DFT results

Task: estimate the DFT (LDA) result for NbGe<sub>2</sub> (I4/mmm) (on the lattice of WGe2) (remark: without LO-TO splitting).
Answer: top optical phonon 251 cm⁻¹

Task: estimate the DFT-r2SCAN result for SrAlInSnO<sub>6</sub> (R3) (-1% biaxial strain in the (11-20) plane) (remark: without LO-TO splitting).
Answer: top optical phonon 614 cm⁻¹

Q: What does DFT-HSE06 give for Mo<sub>3</sub>Rh<sub>2</sub>Pt (P-6m2) (on the lattice of Mo3Rh2Ni) (remark: without LO-TO splitting)?
A: The top optical phonon is 243 cm⁻¹.

Task: estimate the DFT-HSE06 result for Sr<sub>2</sub>CaLaIr (P4/mmm) (remark: without LO-TO splitting).
Answer: top optical phonon 140 cm⁻¹

Q: What does PET-OMat-S (machine-learned potential) give for Ba<sub>2</sub>Hg<sub>3</sub>Ga (Pmm2) (on the lattice of Ba2Ag3Ga) (remark: without LO-TO splitting)?
A: The top optical phonon is 162 cm⁻¹.

Q: What does DFT-PBEsol give for RhPd5 (P4/mmm) (-3% biaxial strain in the (100) plane, other dimensions held) (remark: without LO-TO splitting)?
A: The top optical phonon is 269 cm⁻¹.

Q: What does DFT-PBEsol give for MgCd<sub>4</sub>S<sub>2</sub>Se<sub>3</sub> (Imm2) (+3% biaxial strain in the (001) plane, other dimensions held) (remark: without LO-TO splitting)?
A: The top optical phonon is 298 cm⁻¹.

Q: What does MACE-MPA-0 (machine-learned potential) give for La<sub>4</sub>Pt<sub>4</sub>SbP<sub>3</sub> (Imm2) (remark: without LO-TO splitting)?
A: The top optical phonon is 324 cm⁻¹.

Q: What does DFT-PBEsol give for RbPTe<sub>3</sub> (Immm) (remark: without LO-TO splitting)?
A: The top optical phonon is 316 cm⁻¹.

Task: estimate the DFT-r2SCAN result for Ta<sub>2</sub>HfC<sub>2</sub>Si (I4mm) (on the lattice of Ta2NbC2Si) (remark: without LO-TO splitting).
Answer: top optical phonon 654 cm⁻¹

Task: estimate the DFT-PBEsol result for inverse spinel MgGa<sub>2</sub>O<sub>4</sub> (Imma) (remark: without LO-TO splitting).
Answer: top optical phonon 707 cm⁻¹
When MgGa2O4 (alloy, Fd-3m) is measured, the highest zone-centre phonon is 752.2 cm⁻¹ (Raman).

Q: What does DFT-r2SCAN give for Hf2FeCu (Fm-3m) (remark: without LO-TO splitting)?
A: The top optical phonon is 173 cm⁻¹.

Q: What does DFT-PBEsol give for PtCuAl (P-3m1) (remark: without LO-TO splitting)?
A: The top optical phonon is 311 cm⁻¹.

Q: What does DFT-r2SCAN give for chalcopyrite CdSnAs<sub>2</sub> (-1.5% biaxial strain in the (100) plane, other dimensions held) (remark: without LO-TO splitting)?
A: The top optical phonon is 236 cm⁻¹.

Task: estimate the SevenNet-l3i5 (machine-learned potential) result for Zn<sub>4</sub>SSe<sub>2</sub>Te (Cmmm) (remark: without LO-TO splitting).
Answer: top optical phonon 175 cm⁻¹

Task: estimate the DFT-r2SCAN result for MgHg<sub>5</sub>S<sub>2</sub>Te<sub>4</sub> (P3m1) (at 6 GPa) (remark: without LO-TO splitting).
Answer: top optical phonon 402 cm⁻¹

Q: What does optB88-vdW give for TiClI3 (P63mc) (remark: without LO-TO splitting)?
A: The top optical phonon is 453 cm⁻¹.

Q: What does DFT-PBEsol give for Al5AsSb4 (Cm) (remark: without LO-TO splitting)?
A: The top optical phonon is 335 cm⁻¹.

Q: What does DFT-PBEsol give for CaAuSi2 (P63/mmc) (remark: without LO-TO splitting)?
A: The top optical phonon is 278 cm⁻¹.

Task: estimate the DFT-HSE06 result for Ti<sub>3</sub>RePd<sub>2</sub> (P4/mmm) (on the lattice of Ti3ReNi2) (remark: without LO-TO splitting).
Answer: top optical phonon 343 cm⁻¹

Task: estimate the DFT-PBEsol result for Ni5Al (Cmmm) (-1.5% uniaxial strain along [001]) (remark: without LO-TO splitting).
Answer: top optical phonon 348 cm⁻¹

Q: What does PET-OMAD-S (machine-learned potential) give for Y<sub>3</sub>Zn<sub>2</sub>CdIn<sub>6</sub> (C2/m) (+1% uniaxial strain along [010]) (remark: without LO-TO splitting)?
A: The top optical phonon is 196 cm⁻¹.

Q: What does DFT-PBEsol give for BaFeRhP2 (I-4m2) (+0.5% uniaxial strain along [001]) (remark: without LO-TO splitting)?
A: The top optical phonon is 405 cm⁻¹.

Task: estimate the rVV10 result for Ge<sub>3</sub>SeS<sub>5</sub> (P3m1) (on the lattice of Pt3SeS5) (remark: without LO-TO splitting).
Answer: top optical phonon 324 cm⁻¹

Task: estimate the DFT-HSE06 result for MoCo<sub>3</sub>Si<sub>4</sub> (R3) (remark: without LO-TO splitting).
Answer: top optical phonon 480 cm⁻¹

Q: What does DFT-PBEsol give for Sc<sub>3</sub>In<sub>3</sub>Al<sub>2</sub>N<sub>8</sub> (P2/m) (-2% uniaxial strain along [010]) (remark: without LO-TO splitting)?
A: The top optical phonon is 666 cm⁻¹.

Q: What does DFT-PBEsol give for SrAuZn<sub>2</sub>Ga (I4mm) (remark: without LO-TO splitting)?
A: The top optical phonon is 188 cm⁻¹.

Task: estimate the DFT-PBEsol result for HfTiAg (P4/nmm) (remark: without LO-TO splitting).
Answer: top optical phonon 281 cm⁻¹

Task: estimate the DFT-r2SCAN result for half-Heusler MgPtSn (remark: without LO-TO splitting).
Answer: top optical phonon 241 cm⁻¹

Q: What does PET-OMAD-S (machine-learned potential) give for AlNbO<sub>4</sub> (F-43m) (remark: without LO-TO splitting)?
A: The top optical phonon is 1017 cm⁻¹.

Q: What does DFT-PBEsol give for Pb<sub>2</sub>CdTeO<sub>6</sub> (Fm-3m) (remark: without LO-TO splitting)?
A: The top optical phonon is 758 cm⁻¹.

Task: estimate the DFT-PBEsol result for W<sub>2</sub>MoPt (P4/mmm) (remark: without LO-TO splitting).
Answer: top optical phonon 222 cm⁻¹